Ba2Cd2P2O11Te (P2_1/c) by r2SCAN meta-GGA => volume 16 Å³ per atom
RuCa2Si2 (C2/m) by r2SCAN meta-GGA => elongation of the equilibrium shape 1.24, flatness of the equilibrium shape 1.48, share of the equilibrium shape on its main form of face 40 %, mean surface energy of the equilibrium shape 0.913 J/m², formation energy of a 5 nm particle -0.460 eV per atom, sphericity of the equilibrium shape 0.87
Sn4P3 (R-3m), (10-14) surface by r2SCAN meta-GGA => work function 4.3 eV
Pt17Co12 (I-43m) by r2SCAN meta-GGA => volume 14 Å³ per atom
InAg3F6 (P2_1/c) by an optimally tuned hybrid (PBE-based, with a spin-orbit correction) => calculated excess of the least direct gap over the band gap, by the optimally tuned hybrid 0.00 eV
TaZrN3 (Pnma), Al dopant on a Zr site (AlZr) by r2SCAN, against HSE06's band edges => defect's donor level, below the conduction-band bottom 0.26 eV, defect's acceptor level, above the valence-band top 0.21 eV, defect's deepest level, from the nearer band edge 0.21 eV
ZrLa2O5 (Pnma) by HSE06 hybrid DFT => calculated least direct gap 5.61 eV
GaAcN (P4/nmm) by r2SCAN meta-GGA => net moment 0.0 μB per atom
PtOsNb6(110) surface (Pm-3) by r2SCAN meta-GGA => surface energy 2.9 J/m²
Mg2ZnO3 (P-3m1) by DD-RSH-CAM with spin-orbit coupling => calculated band gap 6.8 eV
Nd4NiMn3O12 (P-1) by r2SCAN+U => density 7.04 g/cm³, energy above competing phases 3 meV/atom
Al8Ga7CuSb16 (P1) by HSEsol => volume 28 Å³ per atom
Ca2GeO4 (Imma) by r2SCAN+rVV10 => volume 13 Å³ per atom [lab value: Ca2GeO4 (Pnma): volume 14.46 Å³/atom (295 K, diffraction)]
SnHf2P (P6_3/mmc) by r2SCAN meta-GGA => calculated band gap 0.0 eV
ZnTi6Sb (Pm-3) by DFT (PBEsol) => bulk modulus 124 GPa
FeMn3(013) surface (Pmmm) by r2SCAN meta-GGA => surface energy 1.9 J/m²
InCdSbTe (R3m) by r2SCAN meta-GGA => net moment 0.0 μB per atom
RuRb2O4(001) surface (Pnma) by RPBE (remark: relaxed again to a c axis 10% longer than its try's) => adsorption energy of H by RPBE -0.11 eV, adsorption energy of CH3 by RPBE 1.40 eV, adsorption energy of H less that of CH3 by RPBE -1.50 eV
InBiS2 (R-3m) by r2SCAN+rVV10 (remark: without spin-orbit coupling) => calculated band gap 0.0 eV
Sr6BiFeB6O18 (R-3) by r2SCAN meta-GGA => energy of formation -2.8 eV per atom
VCu2CsSe4 (Ama2) by r2SCAN+rVV10 => density 5.03 g/cm³, energy above competing phases -25 meV/atom, cohesive energy 3.95 eV/atom
Zr24P8H(11-1) surface (P2) by r2SCAN+rVV10 => surface energy 2.1 J/m²
CdNa2Cl4 (Pbam) by HSE06 hybrid DFT => calculated least direct gap 5.15 eV, calculated band gap with spin-orbit coupling 5.11 eV
Cd2MgSe3(010) surface (Imm2) by r2SCAN meta-GGA => adsorption energy of whole H2 in r2SCAN -0.06 eV